First-principles data

Calculations on CaAlBO4 (space group Pnma, no. 62) with r²SCAN yield a formation enthalpy of -3.11 eV per atom.
Calculations on RaNi2GeP (space group P4/nmm, no. 129) with r²SCAN yield a formation enthalpy of -0.60 eV per atom.
Calculations on BaFeAsH (space group P4/nmm) with r²SCAN yield a formation enthalpy of -0.68 eV per atom.
When BiSBr (Pnma) is measured, the formation enthalpy is -0.581 eV per atom (give or take 0.02, at 298 K, from decomposition pressures). Calculations on demicheleite-(Br) (BiSBr) (space group Pnma) with r²SCAN+rVV10 yield a formation enthalpy of -0.66 eV per atom.
Calculations on ordered PSe0.5S0.5 (space group Ama2, no. 40) with r²SCAN+D4 yield a formation enthalpy of -0.09 eV per atom.
Calculations on Zr3Pb (space group Pm-3n) with r²SCAN yield a formation enthalpy of -0.24 eV per atom.
With r²SCAN, we obtain for Mn3Cr2Se6 (space group C2/m, no. 12) a formation enthalpy of -0.85 eV per atom.
With r²SCAN, we obtain for Mn4Ni3Cu3Ge2 (space group P-6m2) a formation enthalpy of -0.22 eV per atom.
Measurements on LiBO2 (P21/c) find a formation enthalpy of -246.7 kcal/mol, or -2.674 eV/atom (298 K). With r²SCAN, we obtain for LiBO2 (space group Pna2_1, no. 33) a formation enthalpy of -2.56 eV per atom.
Calculations on TaV2N2 (space group P6_3/mmc, no. 194) with r²SCAN yield a formation enthalpy of -1.04 eV per atom.
With r²SCAN+D4, we obtain for (CNCl)4(CCl4) (space group I-4, no. 82) a formation enthalpy of 0.16 eV per atom.
With r²SCAN+U, we obtain for Sr2MnPtO6 (space group Fm-3m) a formation enthalpy of -2.08 eV per atom.
Calculations on GdCr2GeAs (space group I4mm, no. 107) with r²SCAN yield a formation enthalpy of -0.59 eV per atom.
Calculations on LaBiMoO6 (space group Pcca) with r²SCAN+U yield a formation enthalpy of -2.42 eV per atom.
With r²SCAN, we obtain for CsNaSn2 (space group I41/acd) a formation enthalpy of -0.31 eV per atom.
With r²SCAN, we obtain for LiGdPb (space group P63mc) a formation enthalpy of -0.64 eV per atom.